Calculated properties

| Formula | Symmetry | System | Functional | Remark | Bulk modulus K [GPa] | experiment |
|---|---|---|---|---|---|---|
| Ga2AlSb3 | P3m1 | - | DFT-PBEsol | - | 53 | - |
| Sc5InN6 | P2/m | - | DFT-PBE | - | 192 | - |
| 2H-gallium(III) arsenide | - | - | PBEsol+D3(BJ) | - | 76 | GaAs (phase not stated): bulk modulus = 75.5 GPa (298 K, cubic, from single-crystal elastic constants) |
| CdHgSTe | Pmm2 | - | DFT (LDA) | - | 54 | - |
| HfNbO4 | I-4m2 | - | DFT-PBEsol | - | 170 | - |
| W2S3Te | P-6m2 | P3m1 order with 15% unlike pairs | PET-MAD-S 1.6+D3(BJ) (machine-learned potential) | - | 67 | - |
| CuScGaC2 | P-4m2 | - | SevenNet-0 (machine-learned potential) | - | 147 | - |
| Ga2TeSe | P3m1 | - | PBE+D3(BJ) | - | 29 | - |
| Ga2PAs | Cm | on the lattice of In2PAs | PET-OMat-S+D3(BJ) (machine-learned potential) | - | 20 | - |
| Mn2CoCuSb2 | R3m | - | PET-OMat-S (machine-learned potential) | - | 94 | - |
| HfAg3 | Pm-3m | - | r2SCAN+rVV10 | - | 122 | - |
| B1 indium monoselenide | - | - | r2SCAN+D3(BJ)-ATM | - | 60 | bulk modulus = 51.2 GPa (rock-salt, high-pressure phase, equation of state extrapolated to zero pressure, powder XRD) |
| NaLiBa2Bi2 | P-62m | - | PET-OMat-S (machine-learned potential) | - | 23 | - |
| zinc-blende boron phosphide | F-43m | - | DFT-PBE | - | 161 | bulk modulus = 172 GPa |
| Fe2CoPt | Pmmm | - | EAM (force field) | - | 170 | - |
| CdHg2SeTe2 | P3m1 | - | DFT-PBE | - | 37 | - |
| wurtzite aluminum antimonide | P6_3mc | - | revPBE | - | 47 | AlSb (zincblende, F-43m): bulk modulus = 58 GPa |
| TiBiO3 | Pm-3m | - | PET-OMat-S (machine-learned potential) | - | 179 | - |
| Li2CeYSe4 | C2/m | - | MACE-MPA-0 (machine-learned potential) | - | 29 | - |
| cubic BTO | - | - | DFT-PBEsol | - | 180 | bulk modulus = 200 GPa (cubic perovskite) |
| cubic double perovskite Ba2AgO6I | - | - | DFT-PBE | - | 88 | - |
| In3GaSb4 | P-43m | - | MACE-MPA-0+D3(BJ) (machine-learned potential) | - | 47 | - |
| manganese metal | Im-3m | - | DFT-PBE | not the ground state; doubtful | 244 | Mn (I-43m): bulk modulus = 118 GPa (293 K) |
| Na2NiF6 | Fm-3m | - | PET-OMat-S (machine-learned potential) | - | 29 | - |
| TaNb5CN5 | P3m1 | - | PET-OMAD-S (machine-learned potential) | - | 286 | - |
| GaAlSb2 | P3m1 | - | PET-OMAD-S (machine-learned potential) | - | 49 | - |
| AgNiCu2Al4 | Pmmm | - | PET-OMat-S (machine-learned potential) | - | 118 | - |
| inverse perovskite Sc3InC | - | - | MACE-MPA-0 (machine-learned potential) | - | 100 | - |
| Y3Sc4N7 | R-3m | R-3m order with 43% unlike pairs | PET-MAD-S 1.6 (machine-learned potential) | - | 166 | - |
| SnSi2C3 | Cm | - | DFT-PBE | - | 175 | - |
| hexagonal gallium(II) telluride | - | - | DFT (LDA) | - | 28 | GaTe (C2/m): bulk modulus = 36.1 GPa (high-pressure diffraction) |
| SnSiO4 | F-43m | - | SevenNet-l3i5 (machine-learned potential) | - | 98 | - |